DFT results

Calculations on C5HN7 in No. 14 with r²SCAN+rVV10 yield an electron effective mass for density of states calculations of 3.4 m₀, a conduction-band effective DOS at 300 K of 1.6e+20 per cm³, an energy offset of the second conduction band from the first of 0.00 eV, an effective mass (holes) of 8.0 m₀, a mdh* of 8.2 m₀ and an effective density of states for holes at T = 300 K of 5.9e+20 per cm³.

Calculations on ScTa3Mn8 in No. 8 with DFT-r2SCAN yield a Sc-3d N(EF) per eV per Sc atom of 0.47, a Ta-5d N(EF) per eV per Ta atom of 0.79 and a Mn-3d N(EF) per eV per Mn atom of 0.53.

With r²SCAN+U shifted to the HSE06 gap, we obtain for LaCrRuO6 in No. 2 a calculated absorption threshold measured from the band-gap energy of 0.00 eV, a threshold energy for direct absorption of 10 per micrometer of 2.27 eV, an α_dir(589 nm) of 0.00 per μm and a maximum theoretical PV efficiency for a 0.5-micrometer-thick absorber (direct absorption only) of 18.4 %.

Calculations on LuAgPb in No. 189 with DFT-r2SCAN yield an unscreened plasma energy of the conduction electrons of 1.67 eV, a minimum unscreened plasma energy over polarizations of 1.36 eV, a lowest plasmon frequency of 13.26 eV, a percentage of solar radiation absorbed by an opaque slab of 47 %, a daylight transmission at 10 nm thickness of 18 % and a hyperbolic bandwidth of 0.00 eV.

With r²SCAN+U, we obtain for CrV(PO4)2 in No. 1 an effective density of states for holes at T = 300 K of 8.3e+20 per cm³, a valence-band separation Ev1 − Ev2 within the VBM spin channel of 0.06 eV and an absolute energy difference between the majority- and minority-spin VBMs of 0.06 eV.

Calculations on Zr3Ir7Si4 in C2/m with DFT-r2SCAN yield a NN Ir–Si separation of 2.32 Å, a NN Zr–Si separation of 2.77 Å and a NN Zr–Ir separation of 2.86 Å.

Calculations on SrIF in P4/nmm with r²SCAN+rVV10 yield a calculated smallest direct gap including spin–orbit coupling (SOC) of 4.63 eV.

With r²SCAN+rVV10, we obtain for K2TaCl6 (potassium hexachlorotantalate(IV)) in No. 139 a convex hull distance ΔE_hull of 7 meV/atom, an atomization energy per atom of 3.96 eV per atom, a mass density of 3.32 g/cm3 and a SOC-corrected formation energy of -1.952 eV per atom. Experimentally, K2TaCl6 (Fm-3m) has a formation enthalpy of -1684 kJ/mol (powder, 298.15 K, National Bureau of Standards evaluation of thermochemical measurements). Experimentally, K2TaCl6 (phase not stated) has a density of 3.017 g/cm³.

With r²SCAN+rVV10, we obtain for C28H18N6O10Zn2 in P-1 a Pugh ratio (K/G) of 2.26, a longitudinal acoustic velocity of 4.65 km/s, a vt of 2.46 km/s, a mean acoustic wave velocity of 2.75 km/s, a T_Debye of 382 K and a glass limit of κ_lat of 1.2 W/(m·K).

With r²SCAN+rVV10, we obtain for Pt2VSe3 in No. 11 a magnetic moment of 0.00 Bohr magnetons per atom.

Calculations on Ce2Te5 in Cmcm with r²SCAN+rVV10 yield a shortest Te–Te distance of 3.14 Å and a NN Ce–Te separation of 3.25 Å.

Calculations on LaMg2Ga2 in P4/mmm with DFT-r2SCAN yield a shortest Ga–Ga distance of 2.46 Å, a NN Mg–Ga separation of 2.81 Å and a NN La–Ga separation of 3.34 Å.

With DFT-r2SCAN, we obtain for NdIr2Ge2 in No. 129 a bulk elastic modulus of 169 GPa.

With DFT-r2SCAN, we obtain for Y3AuS6 in No. 2 an effective mass of electrons of 0.81 m₀.

With DFT-r2SCAN, we obtain for Ti5Al2C3 in No. 166 an imaginary part of the dielectric constant due to interband transitions at 0.5 eV of 41, an imaginary part of the dielectric constant due to interband transitions at 0.75 eV of 28, an imaginary part of the dielectric constant due to interband transitions at 1 eV of 24, an imaginary part of the dielectric constant due to interband transitions at 1.25 eV of 18, an imaginary part of the dielectric constant due to interband transitions at 1.5 eV of 19 and an imaginary part of the dielectric constant due to interband transitions at 2 eV of 16.

Calculations on LiGeSe in No. 166 with DFT-HSE06 yield a calculated bandgap energy of 0.00 eV.

With DFT-r2SCAN, we obtain for Ca2RhGa12 in No. 123 a wavelength of the reflectance dip of 660 nm and a dip reflectance of 56 %.

With DFT-r2SCAN, we obtain for MoO(P2O7) in No. 62 a volume per atom of 12.5 Å³/atom.

With DFT-r2SCAN, we obtain for CeCuGeH in No. 164 a Bader partial charge averaged over Ce sites of 1.60 e, a Bader partial charge averaged over Cu sites of -0.29 e, a Bader partial charge averaged over Ge sites of -0.83 e and a Bader partial charge averaged over H sites of -0.48 e.

Calculations on C12H15N3S2 in No. 9 with r²SCAN+rVV10 yield a calculated direct band gap of 3.16 eV.

With r²SCAN+SOC, we obtain for Ba2ZnTe2F2 in No. 115 a spin-orbit-induced spin splitting in the valence band of 2 meV, a spin-splitting parameter α of the valence band of 0.13 eV Å, a conduction-band spin splitting of 4 meV and a spin-splitting coefficient αCB of 0.26 eV Å.

Calculations on RbCdVCl6 in No. 5 with r²SCAN+U+rVV10 yield a mean combined spin moment of each V atom and the polarization it induces of 2 Bohr magnetons.

Calculations on BaYCo4O7 (Y-114) in No. 9 with r²SCAN+U yield a NN Co–O separation of 1.84 Å, a NN Y–O separation of 2.21 Å and a NN Ba–O separation of 2.72 Å.

With r²SCAN+SOC, we obtain for C12H12IN3O in No. 2 a spin-orbit-induced spin splitting in the valence band of 0.00 meV, a spin-splitting parameter α of the valence band of 0.00 eV Å, a conduction-band spin splitting of 0.00 meV and a spin-splitting coefficient αCB of 0.00 eV Å.